Calculated properties

Within r²SCAN+rVV10//rev-vdW-DF2, Ni3C (R-3c) (remark: not checked against measurements) is found to have a formation energy per atom of 0.07 eV per atom. When Ni3C (hexagonal, R-3c) is measured, the formation enthalpy is 36 kJ/mol (298 K).
Within rev-vdW-DF2, Rh2O3(II) (remark: not checked against measurements) is found to have a formation energy per atom of -0.82 eV per atom. Experiment gives Rh2O3 (phase not stated) a formation enthalpy of -383 kJ/mol, or -0.7939 eV/atom (298 K).
α-Al2O3 (R-3c) was studied in optB88-vdW//rev-vdW-DF2 (remark: not checked against measurements), where its formation energy per atom equals -3.33 eV per atom. Experimentally, Al2O3 (R-3c) has a formation enthalpy of -1675.7 kJ/mol (rhombohedral, 298 K).
CrB-type ZrAl (Cmcm) was studied in rev-vdW-DF2, where its formation energy per atom equals -0.47 eV per atom. Experiment gives ZrAl (Cmcm) a formation enthalpy of -106 kJ/mol (Knudsen effusion).
tetragonal Ti2CN (I41/amd, #141) was studied in RPBE on rescaled r²SCAN geometries, where its formation energy per atom equals -1.23 eV per atom.
rhombohedral ScCl (R-3m, #166) was studied in r²SCAN+rVV10//rev-vdW-DF2 (remark: not checked against measurements; open d shells are described poorly without a U; counts from a magnetic state of an element, which rev-vdW-DF2 finds nonmagnetic), where its formation energy per atom equals -1.74 eV per atom.
orthorhombic ZrSi2 (Cmcm, #63) was studied in r2SCAN, where its formation energy per atom equals -0.66 eV per atom. Experiment gives it a formation enthalpy of -151 kJ/mol, or -0.522 eV/atom (C49, 298 K).
Within RPBE//rev-vdW-DF2, Zr3N4 (Pnma) (remark: not checked against measurements) is found to have a formation energy per atom of -1.36 eV per atom.